Calculated properties

* Li2AgHF2 (P-3m1), -3% biaxial strain in the (0001) plane: WC energy difference ΔE with respect to the unstrained lattice 7.439 meV/atom, average in-plane stress (σ$_{xx}$ + σ$_{yy}$)/2 (tensile > 0) -4.180 GPa
* monoclinic ZrO2 (P21/c), -0.8% biaxial strain in the (010) plane: rigid-ion Morse (force field) energy difference ΔE with respect to the unstrained lattice 1.165 meV/atom, average in-plane stress (σ$_{xx}$ + σ$_{yy}$)/2 (tensile > 0) -2.082 GPa
* fluorite-type CoSi$_2$ (Fm-3m): DFT (PBE) N(E) within ~0.2 eV of E$_F$ 0.354 states/eV per atom, average band velocity magnitude at E$_F$ 7.290 10⁵ m/s, Hill shear modulus 64.46 GPa, modulus of elasticity (Hill average) 172.7 GPa, C$_{11}$ 236.0 GPa, C$_{12}$ 150.4 GPa; vs experiment: Young's modulus 160 GPa, C11 225 GPa (single crystal, 298 K, ultrasonic), C12 138 GPa (single crystal, 298 K, ultrasonic)
* NbZrSn2O8 (P-4m2): MACE-MPA-0 (machine-learned potential) (remark: without LO-TO splitting) highest optical phonon frequency at Γ 640 cm⁻¹
* monoclinic YScAlInN$_4$ (Cm): rSCAN directional harmonic mean hole mass ⟨1/m$_h$*⟩⁻¹ 0.682 m_0
* cubic AlSb (F-43m): DFT-LDA E$_{form}$ -0.2 eV per atom; vs experiment: formation enthalpy -50.2 kJ/mol (cubic, 298 K)
* Pb2TiRuO6 (P4/mmm): DFT (PBE) N(E) within ~0.2 eV of E$_F$ 0.411 states/eV per atom
* MnFeIrNi5 (Pmm2): PET-OMat-S (machine-learned potential) softest optical mode frequency at q = 0 (negative if unstable) 123.8 cm⁻¹
* alpha-quartz SiO$_2$, -1% biaxial strain in the (0001) plane: DFT (PBEsol) lattice strain perpendicular to the (0001) planes 0.189 %
* C15 CaPt$_2$: r2SCAN meta-GGA ρ 12.72 g/cm3, avg. NN distance r$_{NN}$ 2.864 angstrom, unit-cell edge length a 7.660 angstrom, average Pt-site bond length (6 nearest neighbors) 2.708 angstrom; vs experiment: a = 7.629 Å (powder)
* tetragonal Ba$_3$Y$_2$O$_6$ (I4/mmm): MACE-MPA-0 (machine-learned potential) volume per atom 19 A^3/atom
* CrAsSe$_4$, 2D sheet: HSEsol (remark: doubtful: the k-mesh, or the interpolation on it, may be too coarse) net magnetization 0.4 μB/atom
* BiSbTe$_3$, 2D sheet: SevenNet-0 (machine-learned potential) softest optical mode frequency at q = 0 (negative if unstable) 35.55 cm⁻¹
* orthorhombic In$_2$GaAs$_3$ (Imm2): r2SCAN meta-GGA volume per atom 26 A^3/atom
* cubic Li$_2$S (Fm-3m), on the lattice of Li2Se: DFT (PBE) C$_{44}$ 20.44 GPa, Poisson's ratio (Hill) 0.097, polycrystalline longitudinal sound velocity 6.124 km/s, speed of sound (shear waves, polycrystal) 4.091 km/s, Debye temperature from elastic constants 507.3 K
* hexagonal Ga$_2$AlN$_3$ (P6$_3$mc): DFT (PBEsol) low-frequency dielectric constant 10